We ran PBE on Ti2V3MoN6 (space group P3m1) (P = 5 GPa) and found that its cell parameter a is 2.930 Å, its cell parameter along the c axis is 14.67 Å, its crystallographic density Dx is 6.523 g/cm^3, its nearest-neighbor distance averaged over all atoms is 2.069 Å, its minimum first-shell distance around V is 2.023 Å and its first-shell V bond distance (max.) is 2.098 Å.
We ran PBE on HoTb2FeSn2 (space group Pnma) and found that its cell parameter a is 12.25 Å, its b-axis length is 4.380 Å and its cell parameter along the c axis is 11.49 Å.
We ran PBEsol on CoNi3Ge2Si2 (space group P4mm) (-0.8% [001] uniaxial strain) and found that its cell parameter a is 4.499 Å, its cell parameter along the c axis is 4.723 Å, its crystallographic density Dx is 7.582 g/cm^3, its nearest-neighbor distance averaged over all atoms is 2.335 Å, its minimum first-shell distance around Ni is 2.292 Å and its first-shell Ni bond distance (max.) is 2.713 Å.
We ran PBE on AuAg9In2 (space group Cmmm) and found that its cell parameter a is 5.884 Å, its b-axis length is 17.87 Å, its cell parameter along the c axis is 4.246 Å, its crystallographic density Dx is 10.40 g/cm^3, its nearest-neighbor distance averaged over all atoms is 2.931 Å and its minimum first-shell distance around Ag is 2.909 Å.
When ZnIn2Se4 (space group I-4) (-1% biaxial strain in the (001) plane) is calculated with PBE, the cell parameter a is 5.751 Å, the cell parameter along the c axis is 11.88 Å, the crystallographic density Dx is 5.162 g/cm^3, the nearest-neighbor distance averaged over all atoms is 2.536 Å, the minimum first-shell distance around In is 2.632 Å and the first-shell In bond distance (max.) is 2.638 Å. As measured, unstrained ZnIn2Se4 (defect chalcopyrite, I-4) has a = 5.711, c = 11.42 Å (298 K) and a density of 5.44 g/cm³.
We ran PBE on Tb3Fe7C2 (space group P6_3/mmc) and found that its cell parameter a is 5.147 Å and its cell parameter along the c axis is 13.97 Å.
We ran PBEsol on Cd2SeTe (space group R-3m) ((0001)-plane biaxial strain: -2.4%) and found that its cell parameter a is 3.992 Å, its cell parameter along the c axis is 20.96 Å, its crystallographic density Dx is 7.431 g/cm^3, its nearest-neighbor distance averaged over all atoms is 2.855 Å, its minimum first-shell distance around Te is 2.971 Å and its first-shell Te bond distance (max.) is 2.971 Å.
We ran PBEsol on TiTaGe2 (space group Pmm2) ((001)-plane biaxial strain: +3.6%) and found that its cell parameter a is 3.065 Å, its b-axis length is 4.362 Å, its cell parameter along the c axis is 4.965 Å, its crystallographic density Dx is 9.356 g/cm^3, its nearest-neighbor distance averaged over all atoms is 2.755 Å and its minimum first-shell distance around Ta is 2.767 Å.
We ran PBE on RuNbN2 (space group P3m1) (P = 9 GPa) and found that its cell parameter a is 3.243 Å, its cell parameter along the c axis is 5.331 Å, its crystallographic density Dx is 7.594 g/cm^3, its nearest-neighbor distance averaged over all atoms is 1.969 Å, its minimum first-shell distance around N is 1.891 Å and its first-shell N bond distance (max.) is 2.110 Å.
When Nb2InC MAX phase ((11-20)-plane biaxial strain: +0.75%) is calculated with r2SCAN, the cell parameter a is 3.196 Å, the cell parameter along the c axis is 14.55 Å, the crystallographic density Dx is 8.114 g/cm^3, the nearest-neighbor distance averaged over all atoms is 2.407 Å, the minimum first-shell distance around In is 3.060 Å and the first-shell In bond distance (max.) is 3.196 Å. In experiments on unstrained Nb2InC (P63/mmc), a = 3.17, c = 14.37 Å and the density is 8.29 g/cm³ (X-ray diffraction).
We ran r2SCAN on La2In (space group P6_3/mmc) ((0001)-plane biaxial strain: +3%) and found that its cell parameter a is 5.807 Å, its cell parameter along the c axis is 7.040 Å, its crystallographic density Dx is 6.343 g/cm^3, its nearest-neighbor distance averaged over all atoms is 3.408 Å, its minimum first-shell distance around In is 3.352 Å and its first-shell In bond distance (max.) is 3.786 Å. In the lab, unstrained La2In (P63/mmc) shows a = 5.636, c = 7.065 Å (powder).
We ran PBE on a 2D sheet of SnSSe and found that its cell parameter a is 3.783 Å, its nearest-neighbor distance averaged over all atoms is 2.656 Å and its vertical height h between the lowest and highest atoms is 3.074 Å.